First-principles data

According to PBE+U, pyrochlore Lu2V2O7 has a net magnetic moment μ of 0.18 μ_B/atom. Experimentally, it has a net moment of 0.176 μB/atom (at 5 K, by magnetisation measurements, on a polycrystal).

At the PBE level, ordered Ge1.5Si1.5N4 (space group Pm) shows a unit-cell parameter a of 7.867 angstrom, a length of lattice vector b of 3.014 angstrom, a length of lattice vector c of 7.896 angstrom, a density ρ of 4.230 g/cm³, a nearest-neighbor distance averaged over all atoms of 1.771 angstrom and an angle between the a and c axes of the conventional cell of 119.7 °.

According to rSCAN, a sheet of CdI2 has an electron affinity of 3.83 eV.

According to LDA, FePdOSe (space group Pm) has a ⟨dNN⟩ (Fe site, 3-fold coordination) of 1.938 angstrom.

According to r²SCAN, ordered Hf0.5Zr0.5 (space group P-6m2) has an average DOS within approximately ±0.2 eV of the Fermi level of 0.743 states/eV per atom and an average Fermi velocity of 3.873 10⁵ m/s.

At the RPBE+D3 level, a sheet of AgBiCl4 (remark: doubtful) shows a hole effective mass (harmonic mean over directions) of 1.460 m₀.

According to PBE+D3(BJ), NaCl-type LiH (+3% uniaxial strain along [110]) has a strain energy per atom of 2.132 meV per atom and a uniaxial stress σ (positive in tension) of 3.041 GPa.

According to PBE, Si5C3Ge2 (space group P3m1) has a unit-cell parameter a of 3.083 angstrom, a length of lattice vector c of 16.82 angstrom, a density ρ of 3.859 g/cm³ and a nearest-neighbor distance averaged over all atoms of 2.103 angstrom.

At the PBEsol level, Ta2Nb2Si3Ge (space group Pm) (+0.75% biaxial strain in the (001) plane) shows a unit-cell parameter a of 4.956 angstrom, a length of lattice vector b of 3.253 angstrom, a length of lattice vector c of 7.936 angstrom, a density ρ of 9.146 g/cm³, a nearest-neighbor distance averaged over all atoms of 2.643 angstrom and a shortest center-to-vertex distance in the Ta coordination polyhedron of 2.629 angstrom.

According to PBEsol, L12 Ni3Ge has an average Fermi velocity of 1.580 10⁵ m/s.

At the PBE level, ScMnGa3 (space group P4/mmm) shows a max. atomic spin moment ms of 2.630 Bohr magnetons.

At the PBEsol level, SiC (space group I-4m2) (+1% biaxial strain in the (001) plane) shows an out-of-plane strain ε⊥ for the (001) orientation of -0.776 %.

According to PBE, ordered W0.25Mo0.75N (space group C2/m) has a bulk elastic modulus of 354 GPa.

At the HSE06@PBE level, Se (space group P3121) shows a theoretical lowest direct band-gap energy E_dir of 1.103 eV. In experiments on it, the smallest direct gap is 1.95 eV (at an unstated temperature).

At the SCAN level, Nb2CSb MAX phase (space group P63/mmc) shows an average DOS within approximately ±0.2 eV of the Fermi level of 0.520 states/eV per atom.

At the LAK level, Y2Zr3Al3 (space group Amm2) (remark: doubtful: it includes the strain energy of another functional's geometry) shows an enthalpy of formation of -0.07 eV/atom.

At the PBE level, BaCd2P2 (space group P-3m1) (+0.5% biaxial strain in the (11-20) plane) shows a hole effective mass (harmonic mean over directions) of 0.167 m₀, a strain energy per atom of 0.387 meV per atom and an avg. in-plane stress (+ = tension) of 0.528 GPa.

According to PBEsol, MnFeAs (space group P4/nmm) (+1.5% biaxial strain in the (001) plane) has a net magnetic moment μ of 0.00 μ_B/atom.

At the r²SCAN level, CdZnGe4O10 (space group Amm2) (remark: doubtful) shows a hole effective mass (harmonic mean over directions) of 4.769 m₀.

According to rev-vdW-DF2, PbBr2 (space group Cmce) (-0.5% biaxial strain in the (001) plane) has a unit-cell parameter a of 4.438 angstrom, a length of lattice vector b of 7.504 angstrom, a length of lattice vector c of 13.06 angstrom, a density ρ of 5.606 g/cm³, a nearest-neighbor distance averaged over all atoms of 3.048 angstrom and a shortest center-to-vertex distance in the Pb coordination polyhedron of 3.048 angstrom. Experimentally, unstrained PbBr2 (orthorhombic, Pnma) has a density of 6.69 g/cm³ (298 K).

At the LDA level, ordered CrP0.5As0.5 (space group Pmn21) shows a theoretical band gap of 0.00 eV.

At the LDA level, Fe3Ge (space group Pm-3m) shows an average DOS within approximately ±0.2 eV of the Fermi level of 1.172 states/eV per atom, an average Fermi velocity of 1.808 10⁵ m/s, a spin polarisation in the vicinity of the Fermi level of -41.78 % and a max. atomic spin moment ms of 1.923 Bohr magnetons. When it is measured, the ordered moment is 2.2 μB (for Fe, magnetization and Mossbauer spectroscopy).

According to RPBE, Al3B5Ge (space group Amm2) has an average DOS within approximately ±0.2 eV of the Fermi level of 0.194 states/eV per atom.

According to PBEsol, Mn2VNbO6 (space group R3) (remark: not the ground state; doubtful) has a net magnetic moment μ of 0.99 μ_B/atom.